Simulation summary

## SrLa4Pt4H (space group No. 19), spin-paired calculation
r2SCAN meta-GGA results
mass density: 9.73 g/cm3
cohesive energy Ec: 5.28 eV atom⁻¹
DOS(EF): 0.647 per eV per atom

## Ti2WO6 (space group P-31m)
r²SCAN+U results
enthalpy of formation: -2.81 eV atom⁻¹

## Y2InSe (space group No. 194)
r²SCAN+rVV10 results
magnetic moment: 0.00 μB/atom

## NiV2O6 (space group No. 136), (111) slab
r²SCAN+U+rVV10 results
remark: perhaps lowered by a distortion
E_surf: 0.77 J m-2

## orthorhombic PdSi
DFT (PBEsol) results
shear modulus G: 66 GPa
Young's modulus (Y): 175 GPa

## orthorhombic perovskite GdGaO3, helium at an interstitial site
r2SCAN meta-GGA results
E_bind (single He interstitial): -2.12 eV
lattice volume expansion due to a single helium interstitial: 5.0 Å³
change in total cell magnetisation on addition of one helium atom: 0.00 Bohr magnetons

## Ba3Rh2Zn7 (space group No. 139)
r2SCAN meta-GGA results
magnetic moment: 0.00 μB/atom

## TiAl35As18P18 (space group No. 6)
r²SCANh results
calculated band gap: 1.41 eV

## Ag2Se (space group No. 62), (011) slab
r2SCAN meta-GGA results
E_surf: 0.38 J m-2

## Mg2Te3O8 (space group No. 15), (110) slab
r²SCAN+rVV10 results
remark: about 0.4 eV less on a face of like energy
semilocal electron affinity χ = E_vac − EC: 2.56 eV
semilocal IP: 6.40 eV

## NaMgGa4 (space group No. 71)
r2SCAN meta-GGA results
shear modulus G: 34 GPa
Young's modulus (Y): 83 GPa

## Cd5OS4 (space group No. 119)
HSE06 hybrid DFT results
calculated direct band gap: 1.77 eV
calculated band gap including spin-orbit coupling: 1.75 eV

## Zr2InN (space group P63/mmc), (10-10) surface
r2SCAN meta-GGA results
remark: on (10−10), with the saddle 0.43 eV below the gas
r2SCAN E_act for surface dissociation of H2O (gas-phase initial state): 0.00 eV

## ScSbTe3 (space group No. 62)
r²SCAN+rVV10 results
mass density: 5.62 g/cm3
ΔE vs. competing phases: 21 meV/atom
cohesive energy Ec: 3.67 eV atom⁻¹

## Cs2CrH5 (space group No. 123)
r²SCAN+rVV10 results
shear modulus G: 13 GPa
Young's modulus (Y): 32 GPa

## ordered In1.875Al0.125TeS2 (space group No. 8)
HSEsol results
cell volume per atom: 30.7 Å³ per atom

## Sr3Ta4O12 (space group No. 229)
r2SCAN meta-GGA results
magnetic moment: 0.00 μB/atom

## ZrTi2N (space group Cmmm)
r2SCAN meta-GGA results
enthalpy of formation: -1.11 eV atom⁻¹

## Fe7Ga (space group I4/mmm), (112) surface
r2SCAN meta-GGA results
E_surf: 2.32 J m-2

## Pb2Ti3O8 (space group No. 12), silicon at an interstitial site
the study of a defect in HSE06 (with r²SCAN+rVV10's lattice and size correction) results
HSE06-calculated depth ΔE of the deepest defect level from the closer of Ec and Ev: 0.51 eV

## DyMn2O6 (space group No. 162)
r2SCAN meta-GGA results
remark: 4f moments left out
largest atom-resolved magnetic moment: 2.29 Bohr magnetons
magnetic polarization J: 0.58 T
abs(P(EF)): 100 %
FM stabilisation energy against the most favourable competing order: 13 meV per magnetic atom

## Rb4Mn3F10 (space group No. 139)
r²SCAN+U results
magnetic moment: 0.00 μB/atom

## LaInS3 (space group No. 62)
DD-RSH-CAM with spin-orbit coupling results
calculated band gap: 1.96 eV

## Ti2IrGa3 (space group No. 194)
r2SCAN meta-GGA results
mass density: 8.91 g/cm3
ΔE vs. competing phases: 19 meV/atom
cohesive energy Ec: 4.82 eV atom⁻¹
DOS(EF): 0.45 per eV per atom

## Sc3GaN (space group No. 221)
r2SCAN meta-GGA results
resistivity ρ at 300 K: 22.0 μΩ-cm

## LiTa3O8 (space group No. 15), neutral oxygen vacancy
r2SCAN meta-GGA results
ΔM_tot per vacancy: 0.00 Bohr magnetons

## KPrTe2 (space group No. 166)
r²SCAN+rVV10 results
remark: 4f moments left out
magnetic moment: 0.00 μB/atom

## Gd3ScTa12O36 (space group No. 8)
r2SCAN meta-GGA results
remark: the magnetic order is undecided
largest atom-resolved magnetic moment: 6.88 Bohr magnetons
magnetic polarization J: 0.13 T
FM stabilisation energy against the most favourable competing order: 0.0 meV per magnetic atom

## BaTe4O9 (space group No. 15)
HSE06 hybrid DFT results
cell volume per atom: 17.5 Å³ per atom
expt.: volume 16.88 Å³/atom (293 K, diffraction)

## RbNaTiO3 (space group No. 15)
HSE06 hybrid DFT results
magnetic moment: 0.00 μB/atom

## Fe65Si63 (space group No. 221)
r2SCAN meta-GGA results
enthalpy of formation: -0.27 eV atom⁻¹

## LuIrSi (space group No. 62)
r2SCAN meta-GGA results
calculated band gap: 0.00 eV